| Compound | Space group | Case | Method | Remark | Calculated Eg [eV] | lab value |
|---|---|---|---|---|---|---|
| ordered MoSe0.5S1.5 | #156 | +1.6% (0001) biaxial strain | GFN1-xTB (tight binding) | doubtful: it relaxed to a cell whose proportions differ from the given one's by over 8% | 0.55 | MoSe0.5S1.5 (alloy, P63/mmc): optical gap = 1.79 eV (1 layer, photoluminescence) |
| K2PtC2 | #164 | - | GW (G0W0 from PBEsol) | - | 1.35 | - |
| AgAsF4 | #65 | - | HSE06@PBE | - | 3.00 | - |
| ordered Sc0.5Al0.5N | #12 | +1% (001) biaxial strain | HSE | - | 1.88 | - |
| MoVSe4 | #187 | lattice fixed to that of MoVS4 | LDA | - | 0.00 | - |
| ordered SnS1.25Se0.75 | #156 | +1.6% (0001) biaxial strain | PBEsol+D3(BJ) | - | 0.50 | unstrained SnS1.25Se0.75 (alloy, P-3m1): optical gap = 1.71 eV (300 K, piezoreflectance) |
| K2MgCrF6 | #139 | P = 2.5 GPa | r²SCAN | doubtful | 1.64 | - |
| wurtzite beryllia | - | +1% biaxial strain parallel to (0001), zero out-of-plane strain | LDA | - | 7.79 | unstrained BeO (P63mc): band gap = 10.6 eV |
| ε-gallium(II) telluride | - | - | PBE+D3(BJ) | - | 0.22 | GaTe (C2/m): band gap = 1.69 eV (298 K) |
| WMoSe2Te2 | #156 | - | HSE | - | 0.85 | - |
| MoSTe | - | freestanding sheet, biaxial in-plane strain ε = +1.5% | HSE06@PBE | - | 1.51 | - |
| silicon dioxide (SiO2) | #141 | - | HSE06@PBE | - | 7.84 | SiO2 (quartz, P3121): band gap = 9.0 eV (approximate) |